r2SCAN+D3(BJ) gives Zn3Al2S5Se (space group R3) (-1.5% biaxial strain parallel to (0001), zero out-of-plane strain) an average ε_∞ of 5.142, a long-wavelength refractive index n_∞ averaged over polarisation directions of 2.268 and a double refraction (n_e − n_o) of 0.027.
DFT-PBEsol gives wurtzite GaN (space group P63mc) (-2.4% uniaxial strain along [1-100]) an energy relative to the unstrained structure of 5.951 meV atom⁻¹ and a uniaxial stress σ (positive in tension) of -6.828 GPa.
r2SCAN+D3(BJ)-ATM gives BeCdO2 (space group I-42d) a V/N of 10.3 Å3/atom.
DFT-HSE06 gives CuYTe2 (space group I-42d) a m_e* of 1.13 m_0.
DFT-r2SCAN gives Ta2V4CN2 (space group C2) a theoretical band gap E_g of 0.00 eV.
r2SCAN+D3(BJ) gives Zn5S3Se2 (space group I-4m2) an average ε_∞ of 5.821, a long-wavelength refractive index n_∞ averaged over polarisation directions of 2.413 and a double refraction (n_e − n_o) of -0.007.
DFT-HSE06 predicts that Pb3CdS2Se2 (space group R3m) ([11-20], [1-100] shear strain component = +3.6%) has a lowest zone-centre optic mode frequency (negative when imaginary) of 29.58 cm⁻¹.
r2SCAN+rVV10 gives Mg2Hg2SeTe3 (space group P-4m2) a hole effective mass m_h* harmonically averaged over directions of 0.255 m_0.
PBEsol+D3 predicts that ZnIn3AsS4 (space group P1) has a m_e* of 0.13 m_0.
r2SCAN+SOC gives CuTe2S (space group Cm) a V/N of 24.7 Å3/atom.
DFT-PBEsol predicts that ScCuOTe (space group P4/nmm) has a m_e* of 1.43 m_0.
DD-PBE0 predicts that Mg4ZnO5 (space group R-3m) (at 3 GPa) has a theoretical direct band gap of 6.613 eV.
LAK predicts that InAlN2 (space group P3m1) (+1.5% uniaxial deformation along [0001], cell otherwise fixed) has a hole effective mass m_h* harmonically averaged over directions of 0.524 m_0, an energy relative to the unstrained structure of 2.945 meV atom⁻¹ and a uniaxial stress σ (positive in tension) of 5.206 GPa.
DFT-r2SCAN predicts that HfRu2B2 (space group I4/mmm) (at 8 GPa) has a relative volume variation of -2.876 %.
DFT-PBEsol gives V2Ga (space group I4/mmm) a theoretical band gap E_g of 0.00 eV.
In the lab, unstrained AgF2 (orthorhombic, Pbca) shows a density of 5.942 g/cm³. DFT-PBEsol predicts that AgF2 (argentic fluoride) (space group P2_1/c) (+1% (001) biaxial strain) has an a-axis length of 3.660 angstrom, a lattice parameter b of 5.158 angstrom, a lattice parameter c of 5.807 angstrom, a density of 5.394 g cm⁻³, a mean NN distance of 2.074 angstrom and a shortest Ag–neighbor distance in the first coordination shell of 2.074 angstrom.
r2SCAN+rVV10 predicts that L12 ZrIr3 (space group Pm-3m) has a formation energy of -0.82 eV atom⁻¹.
DFT (LDA) predicts that LiNaMoO4 (space group I-4) (remark: doubtful) has a hole effective mass m_h* harmonically averaged over directions of 5.958 m_0.
Experimentally, MgAl2O4 (Fd-3m) has a formation enthalpy of -2299.3 kJ/mol (spinel, 298 K). DFT-PBEsol gives MgAl2O4 spinel (space group Fd-3m) a formation energy of -3.10 eV atom⁻¹.
DFT-HSE06 gives Ti2AgAl3 (space group Cmmm) a lowest zone-centre optic mode frequency (negative when imaginary) of 114.3 cm⁻¹.
DFT-PBEsol predicts that MoGaB4 (space group Immm) has a bulk resistivity at room temperature of 25.6 uOhm cm.
DFT-PBEsol gives Rh2PtAl (space group P4/mmm) a DOS near E_F (about ±0.2 eV) of 0.814 states/eV per atom, a mean Fermi velocity ⟨v_F⟩ of 4.253 10⁵ m/s, a G_Hill of 105.3 GPa, a Hill-averaged Young's modulus of 276.7 GPa, an elastic stiffness constant C11 of 337.7 GPa and an elastic stiffness constant C12 of 180.7 GPa.
rMS-RPBEl predicts that SrCaPt3Zn (space group R3m) (at 5 GPa) has a DOS near E_F (about ±0.2 eV) of 0.275 states/eV per atom.
Experiment gives CrB2 (P6/mmm) a volume of 7.82 Å³/atom (diffraction). PET-OMat-S (machine-learned potential) gives CrB2 (chromium diboride) (space group P6_3/mmc) a V/N of 7.9 Å3/atom.